Calculated properties

Formula  Symmetry  Method  Theoretical band gap [eV]  measured
KLaGeS4  P2_1, monoclinic  HSE06 hybrid DFT  3.4  band gap = 3.34 eV